We ran bond-order (force field) on wurtzite GaAs in P63mc and found that its isotropic aggregate V$_S$ is 2.780 km s⁻¹ and its Debye temperature derived from elastic moduli is 325.2 K. In the lab, GaAs (F-43m) shows a transverse speed of sound of 3.35 km/s (300 K). In the lab, GaAs (zincblende, F-43m) shows a Debye temperature of 344 K (300 K). When Sn2GeSiO8 in P2/m is calculated with DFT-PBEsol, the isotropic aggregate V$_S$ is 4.305 km s⁻¹ and the Debye temperature derived from elastic moduli is 654.9 K. We ran DFT (r2SCAN) on dhcp Al in P6$_3$/mmc and found that its isotropic aggregate V$_S$ is 3.740 km s⁻¹ and its Debye temperature derived from elastic moduli is 495.2 K. In the lab, Al (Fm-3m) shows a transverse speed of sound of 3.04 km/s (approximate). In the lab, Al (phase not stated) shows a Debye temperature of 398 K (19 to 773 K, calorimetric, heat capacity Debye fit). When MgCd2ZnSe4 in Imm2 is calculated with PET-OMat-S (machine-learned potential), the isotropic aggregate V$_S$ is 1.947 km s⁻¹ and the Debye temperature derived from elastic moduli is 215.2 K. When ordered Ge$_{0.1}$Si$_{0.9}$ in I$\bar{4}$ is calculated with DFT-PBEsol, the isotropic aggregate V$_S$ is 4.781 km s⁻¹ and the Debye temperature derived from elastic moduli is 577.8 K. We ran DFT-PBE on GaBP$_2$ in R3m and found that its isotropic aggregate V$_S$ is 4.542 km s⁻¹ and its Debye temperature derived from elastic moduli is 591.8 K. We ran r2SCAN+rVV10 on ZnO and found that its isotropic aggregate V$_S$ is 2.638 km s⁻¹ and its Debye temperature derived from elastic moduli is 390.5 K. In the lab, ZnO (P63mc) shows a transverse speed of sound of 2.84 km/s (Voigt-Reuss-Hill average of measured elastic constants) and a Debye temperature of 440 K (calorimetric, adiabatic calorimetry below 20 K). We ran DFT-PBEsol on ScInAlN$_3$ in P$\bar{3}$m1 (P$\bar{3}$m1-ordered, unlike-pair fraction 17%) and found that its isotropic aggregate V$_S$ is 4.761 km s⁻¹ and its Debye temperature derived from elastic moduli is 713.7 K. We ran DFT (r2SCAN) on GeSnO4 in Cmmm and found that its isotropic aggregate V$_S$ is 4.221 km s⁻¹ and its Debye temperature derived from elastic moduli is 636.0 K. We ran PET-OMat-S (machine-learned potential) on Fe$_2$CoCu in I4/mmm and found that its isotropic aggregate V$_S$ is 2.630 km s⁻¹ and its Debye temperature derived from elastic moduli is 389.1 K. We ran GFN1-xTB (tight binding) on SiSn in F-43m and found that its isotropic aggregate V$_S$ is 2.339 km s⁻¹ and its Debye temperature derived from elastic moduli is 258.9 K. We ran DFT (r2SCAN) on Pb$_2$ZrTiO$_6$ in R3m and found that its isotropic aggregate V$_S$ is 2.011 km s⁻¹ and its Debye temperature derived from elastic moduli is 283.9 K. We ran MACE-MPA-0 (machine-learned potential) on ScGaO$_3$ in R32 (R32-ordered, unlike-pair fraction 12%) and found that its isotropic aggregate V$_S$ is 3.935 km s⁻¹ and its Debye temperature derived from elastic moduli is 589.9 K. We ran GFN1-xTB (tight binding) on B6N5P in Cm and found that its isotropic aggregate V$_S$ is 9.024 km s⁻¹ and its Debye temperature derived from elastic moduli is 1554 K. We ran SevenNet-0 (machine-learned potential) on Ni$_2$MnIn in P4$_2$/mmc and found that its isotropic aggregate V$_S$ is 1.761 km s⁻¹ and its Debye temperature derived from elastic moduli is 246.1 K. We ran SCAN on cubic PbTiO$_3$ in Pm$\bar{3}$m (Pmmm initial structure) and found that its isotropic aggregate V$_S$ is 3.668 km s⁻¹ and its Debye temperature derived from elastic moduli is 530.0 K. Measurements on PbTiO3 (P4mm) find a Debye temperature of 337 K (polycrystal, calorimetric, specific heat). When RuCoAl$_2$ in I4$_1$/amd is calculated with MACE-MPA-0 (machine-learned potential), the isotropic aggregate V$_S$ is 4.083 km s⁻¹ and the Debye temperature derived from elastic moduli is 577.8 K. When GaN in P6$_3$/mmc is calculated with DFT (r2SCAN), the isotropic aggregate V$_S$ is 3.788 km s⁻¹ and the Debye temperature derived from elastic moduli is 560.4 K. In experiments on GaN (P63mc), the transverse speed of sound is 4.444 km/s (single crystal, average of measured single-crystal elastic constants). In experiments on GaN (wurtzite, P63mc), the Debye temperature is 600 K.